Simulation summary

Task: estimate the PBEsol result for B1 InN (001) (11.6 Å film).
Answer: work function 4.3 eV

Task: estimate the LDA result for tetragonal LaPd₂As₂ (100) (I4/mmm, #139) (8.5 Å film).
Answer: work function 4.2 eV

Q: What does PBE give for the (100) surface of Hf3Zr2TiN6 (C2/m) (9.5 Å film)?
A: The work function is 3.0 eV.

Task: estimate the PBEsol result for rock salt ZrC (001) (Fm3̄m, #225) (11.7 Å film).
Answer: work function 4.2 eV
When ZrC (Fm-3m) is measured, the work function is 3.8 eV.

Q: What does r2SCAN give for orthorhombic Mg₃NiC₄ (010) (Immm, #71) (10.8 Å film)?
A: The work function is 3.8 eV.

Q: What does r2SCAN+rVV10 give for a sheet of FeI2 (P-3m1) (2 layers)?
A: The work function is 5.0 eV.

Q: What does LDA give for orthorhombic Nb₂AsP (010) (Imm2, #44) (10.1 Å film)?
A: The work function is 4.8 eV.

Q: What does PBEsol give for the (10-10) surface of delta-Ni2Al3 (P-3m1) (10.5 Å film)?
A: The work function is 4.5 eV.

Task: estimate the PBEsol result for B2 AgY (110) (15.2 Å film).
Answer: work function 3.4 eV

Task: estimate the PBEsol result for tetragonal FeRu (110) (P4/mmm, #123) (5.4 Å film) (remark: doubtful).
Answer: work function 5.0 eV

Task: estimate the LDA result for the (010) surface of HfTiSiGe (Pm) (16.5 Å film).
Answer: work function 3.8 eV

Q: What does PBE give for rhombohedral CoFe (101̄0) (R3̄m, #166) (5.0 Å film)?
A: The work function is 4.1 eV.

Task: estimate the PBEsol result for fcc Al (311) (3.6 Å film).
Answer: work function 4.5 eV
In experiments on Al (Fm-3m), the work function is 4.28 eV (clean metal electrode).

Q: What does revPBE give for tetragonal LaCuSbO (100) (P4/nmm, #129) (8.2 Å film)?
A: The work function is 2.7 eV.

Q: What does PBEsol give for C49 TiSi₂ (001) (Cmcm, #63) (8.9 Å film)?
A: The work function is 4.4 eV.
As measured, TiSi2 (Fddd) has a work function of 4 eV (approximate mid-value of reported values).

Task: estimate the PBE result for monoclinic KAg₃Se₂ (100) (C2/m, #12) (22.6 Å film).
Answer: work function 4.1 eV

Task: estimate the PBE result for hexagonal CoAg (112̄0) (P6̄m2, #187) (8.0 Å film).
Answer: work function 4.0 eV

Task: estimate the PBEsol result for tetragonal In₂BP₂As (100) (I4̄m2, #119) (7.6 Å film).
Answer: work function 4.6 eV

Task: estimate the MS2 result for an ultrathin sheet of monoclinic MoReS₄ (Cm, #8) (2 layers).
Answer: work function 4.5 eV

Task: estimate the optB88-vdW result for CuAu-type NaBi (110) (7.3 Å film).
Answer: work function 4.1 eV

Q: What does PBE give for rhombohedral AlInN₂ (112̄0) (R3̄m, #166) (7.6 Å film)?
A: The work function is 4.4 eV.

Q: What does PBEsol give for a thin film exposing the (0001) face of Ru₂Ir (about 13 Å thick ({111} on the underlying cubic axes), with Co for the outermost Ru)?
A: The work function is 4.9 eV.

Task: estimate the PBEsol result for an ultrathin sheet of monoclinic NbWS₂Se₂ (Pm, #6) (2 layers).
Answer: work function 5.6 eV

Task: estimate the PBEsol result for an ultrathin sheet of graphite (C) (P6₃/mmc, #194) (2 layers) (remark: doubtful).
Answer: work function 4.4 eV
Experimentally, C (graphene, P63/mmc) has a work function of 4.6 eV (monolayer).